compound; symmetry; case; observed; method; remark; E_vac − EF [eV]
NbVSb4(010) surface; Cm; t_film = 7.2 Å; -; PBEsol; -; 4.46
Rb2NiS2; -; (010)-oriented slab, around 11 Å in thickness, indices relative to the ordered structure's axes; -; SOGGA; -; 3.36
PtSeTe(010) surface; P21/m; t_film = 9.8 Å; -; mBEEF; -; 5.21
Mg2NiO3(11-20) surface; P-3m1; t_film = 7.5 Å; -; PBEsol; -; 3.65
Co(0001) surface; R-3m; t_film = 6.7 Å; Co (hcp, P63/mmc): work function 5.1 eV ((0001) face, 300 K, photoemission); r²SCAN+rVV10; -; 4.66
MgSc2Ir(110) surface; P4/mmm; t_film = 13.2 Å; -; HSE03; -; 3.57
AgCu5Zn4(110) surface; P4/mmm; t_film = 4.2 Å; -; HSE06; doubtful: the cells may differ in a second way, such as a distortion that only some of them made, so their differences needn't come from the stated change; 4.34
Ti4VN4(001) surface; I4/m; t_film = 6.3 Å; -; HSE06; -; 2.74
TaWS2Se2; -; ultrathin sheet; -; MS-PBEl; doubtful; 5.69
Pd5Sn; C2/m; (100) surface, 4.1 Å film; -; HSE06; -; 4.42
BaMnAs2O8(100) surface; C2/m; t_film = 4.0 Å; -; PBEsol+SOC; "not the ground state; doubtful"; 6.40
MnCo4; I4/m; (110) surface, 7.7 Å film; -; HSE12; -; 4.25
CoNi2Al2; -; (10-11)-oriented slab, around 9 Å in thickness, indices relative to the ordered structure's axes; -; HSE06; doubtful; 4.12
Ba2AuCu; Fm-3m; (110) surface, 5.5 Å film; -; PBEsol; -; 2.20
YSc2Cu; -; (110) film, about 8 Å thick (on the ordered crystal's own axes), with Hf for the outermost Sc; -; PBEsol; -; 3.69
BaCuSe2(001) surface; P4/nmm; t_film = 9.4 Å; -; HSE06; -; 5.28